Relaxed structures from a DFT study of AlAs (F-43m) with C on 1.56% of the Al sites (3.4×10²⁰ cm⁻³); periodic array of neutral dopants, at the undoped r2SCAN lattice

They can include metastable forms, forms that only their symmetry keeps from distorting, and reference structures, such as a clean host or a free molecule. Many lattices were held, and may come from another functional.

A doped cell (63 Al, 64 As and 1 C atoms, net moment 0.7 μB), relaxed in r2SCAN on the undoped crystal's lattice:
128
Lattice="0 11.3574 11.3574 11.3574 0 11.3574 11.3574 11.3574 0" pbc="T T T"
C 0 0 0
Al 5.679 5.679 0.005
As 1.256 1.256 1.256
As 10.101 10.101 1.256
As 4.23 4.23 1.409
As 7.127 7.127 1.409
Al 5.67 2.838 2.838
Al 2.838 5.67 2.838
Al 8.52 5.687 2.838
Al 5.687 8.52 2.838
As 4.23 1.409 4.23
As 1.409 4.23 4.23
As 9.948 7.127 4.23
As 7.127 9.948 4.23
As 7.099 4.258 4.258
As 4.258 7.099 4.258
As 12.776 9.938 4.26
As 9.938 12.776 4.26
Al 5.679 0.005 5.679
Al 2.838 2.838 5.67
Al 8.52 2.838 5.687
Al 0.005 5.679 5.679
Al 5.679 5.679 5.679
Al 11.352 5.679 5.679
Al 2.838 8.52 5.687
Al 8.52 8.52 5.67
Al 14.197 8.518 5.678
Al 5.679 11.352 5.679
Al 11.357 11.357 5.68
Al 8.518 14.197 5.678
As 7.127 1.409 7.127
As 9.948 4.23 7.127
As 4.258 4.258 7.099
As 1.409 7.127 7.127
As 7.099 7.099 7.099
As 12.776 7.097 7.097
As 4.23 9.948 7.127
As 9.937 9.937 7.098
As 15.618 9.939 7.097
As 7.097 12.776 7.097
As 12.778 12.778 7.098
As 9.939 15.618 7.097
Al 5.687 2.838 8.52
Al 2.838 5.687 8.52
Al 8.52 5.67 8.52
Al 14.197 5.678 8.518
Al 5.67 8.52 8.52
Al 11.357 8.518 8.518
Al 17.037 8.518 8.518
Al 8.518 11.357 8.518
Al 14.197 11.358 8.518
Al 5.678 14.197 8.518
Al 11.358 14.197 8.518
Al 8.518 17.037 8.518
As 7.127 4.23 9.948
As 12.776 4.26 9.938
As 4.23 7.127 9.948
As 9.937 7.098 9.937
As 15.618 7.097 9.939
As 7.098 9.937 9.937
As 12.777 9.937 9.937
As 18.455 9.938 9.938
As 4.26 12.776 9.938
As 9.937 12.777 9.937
As 15.617 12.778 9.937
As 7.097 15.618 9.939
As 12.778 15.617 9.937
As 9.938 18.455 9.938
As 10.101 1.256 10.101
As 1.256 10.101 10.101
Al 5.679 5.679 11.352
Al 11.357 5.68 11.357
Al 8.518 8.518 11.357
Al 14.197 8.518 11.358
Al 5.68 11.357 11.357
Al 11.357 11.357 11.357
Al 17.035 11.357 11.357
Al 19.931 14.141 11.371
Al 8.518 14.197 11.358
Al 14.197 14.197 11.357
Al 11.357 17.035 11.357
Al 14.141 19.931 11.371
As 9.938 4.26 12.776
As 7.097 7.097 12.776
As 12.778 7.098 12.778
As 4.26 9.938 12.776
As 9.937 9.937 12.777
As 15.617 9.937 12.778
As 7.098 12.778 12.778
As 12.777 12.777 12.777
As 18.455 12.776 12.776
As 9.937 15.617 12.778
As 15.618 15.618 12.776
As 12.776 18.455 12.776
Al 19.931 11.371 14.141
Al 22.702 14.141 14.141
Al 11.371 19.931 14.141
Al 14.141 22.702 14.141
Al 8.518 5.678 14.197
Al 5.678 8.518 14.197
Al 11.358 8.518 14.197
Al 8.518 11.358 14.197
Al 14.197 11.357 14.197
Al 11.357 14.197 14.197
Al 17.037 14.197 14.197
Al 14.197 17.037 14.197
As 9.939 7.097 15.618
As 7.097 9.939 15.618
As 12.778 9.937 15.617
As 9.937 12.778 15.617
As 15.618 12.776 15.618
As 12.776 15.618 15.618
As 18.456 15.617 15.617
As 15.617 18.456 15.617
Al 8.518 8.518 17.037
Al 11.357 11.357 17.035
Al 14.197 14.197 17.037
Al 17.036 17.036 17.036
As 9.938 9.938 18.455
As 12.776 12.776 18.455
As 15.617 15.617 18.456
As 18.456 18.456 18.456
Al 14.141 11.371 19.931
Al 11.371 14.141 19.931
Al 22.702 19.931 19.931
Al 19.931 22.702 19.931
Al 14.141 14.141 22.702
Al 19.931 19.931 22.702
